Calculated properties

| Compound | Space group | Case | Functional | Result | experiment |
|---|---|---|---|---|---|
| MgGa2C2 | P-3m1 | - | r²SCAN | ρ 3.54 g/cm³; formation energy ΔE_cp relative to the most competing phases 185 meV/atom; cohesive energy 4.43 eV atom⁻¹; density of states at the Fermi level 0.18 per eV per atom | - |
| Sc6Zr3Ru4Cd2Zn3 | P-3m1 | - | r2SCAN+rVV10 | ρ 6.92 g/cm³; formation energy ΔE_cp relative to the most competing phases 36 meV/atom; cohesive energy 4.82 eV atom⁻¹; density of states at the Fermi level 0.57 per eV per atom | - |
| ZnGaN2 | Pna21 | - | r²SCAN | atomic volume 11.6 A^3/atom | - |
| CaFe8In4V2O24 | C2/m | - | r2SCAN+U | shear modulus 59 GPa; E-modulus 158 GPa | - |
| ZnGaAsPo | R3m | - | r²SCAN | incompressibility 54 GPa | - |
| PdHf2O6 | P321 | - | r²SCAN | atomic volume 11.8 A^3/atom | - |
| aluminum thiophosphate (AlPS4) | I222 | (011)-oriented surface | r2SCAN+rVV10 | IP 6.45 eV | - |
| CdAlSbSe | Pmn21 | - | r2SCAN+rVV10 | shear modulus 22 GPa; E-modulus 59 GPa | - |
| SrLaMo | Pbcm | - | r²SCAN | ρ 4.78 g/cm³; formation energy ΔE_cp relative to the most competing phases 75 meV/atom; cohesive energy 3.71 eV atom⁻¹; density of states at the Fermi level 0.82 per eV per atom | - |
| nickel orthosilicate (Ni2SiO4) | Pnma | - | r2SCAN+U | atomic volume 10.2 A^3/atom | volume = 10.10 Å³/atom (298 K, diffraction) |
| Bi2VO5 | Pbcn | - | HSE | atomic volume 13.8 A^3/atom | - |
| PdVSe4 | R-3m | j: 0.32, double counting: fixed, bands: r2scan, kelvin: 600 | r2SCAN+DMFT at 600 K with J = 0.32 eV and a fixed double counting | DMFT magnetic-ion character of the band-edge states (lesser of the two edge values, 0 if there is no gap or a broad band defines it) 0.00 % | - |
| Sr4SiSe2 | Amm2 | - | r²SCAN | ΔE_f -1.50 eV atom⁻¹ | - |
| Mn9FeZnAl4B10 | Amm2 | - | GGA-PBEsol | incompressibility 239 GPa | - |
| WMo2N3 | P-62m | - | r²SCAN | ΔE_f -0.34 eV atom⁻¹ | - |
| PbTa4O11 | P2/c | - | r2SCAN, under hydrostatic pressure | bulk modulus K under hydrostatic loading 130 GPa | - |